{"compound": "B₂NP(112̄0) surface", "space_group": "R3m, rhombohedral", "system": "7.3 Å thick film", "method": "GGA-PBEsol", "ionization potential [eV]": 5.2}
{"compound": "TaFe₂Pt", "space_group": "I4̄m2, tetragonal", "method": "r2SCAN meta-GGA", "density of states within about 0.4 eV of the Fermi level [states/eV per atom]": 0.613, "spin polarisation near the Fermi level [%]": -50.74, "largest spin moment on one atom [μB]": 2.583}
{"compound": "MgV₆P₄", "space_group": "P6̄m2, hexagonal", "system": "Se substitutional on P (6-fold site), 1 out of 12", "method": "GGA-PBEsol", "density of states within about 0.4 eV of the Fermi level [states/eV per atom]": 0.823}
{"compound": "LaBrI₂", "space_group": "P2₁/m, monoclinic", "method": "r2SCAN meta-GGA", "lattice constant a [Å]": 8.326, "lattice constant b [Å]": 4.622, "lattice constant c [Å]": 8.613}
{"compound": "TaNb2O6", "space_group": "P42/mnm", "system": "(100) surface, 9.8 Å film", "method": "HSE06 hybrid DFT", "ionization potential [eV]": 5.7}
{"compound": "Ca₂LaCu", "space_group": "P4mm, tetragonal", "method": "HSE06 hybrid DFT", "density of states within about 0.4 eV of the Fermi level [states/eV per atom]": 0.886}
{"compound": "Ge2SSe", "space_group": "Pmc21", "system": "sheet, 3 layers", "method": "SCAN", "calculated smallest direct gap [eV]": 1.264, "measured": "bulk Ge2SSe (alloy, Pnma): smallest direct gap = 1.38 eV (polarised absorption and photoreflectance)"}
{"compound": "Ta4W", "space_group": "I4/m", "system": "(100) surface, 3.6 Å film", "method": "DFT-LDA", "work function [eV]": 3.9}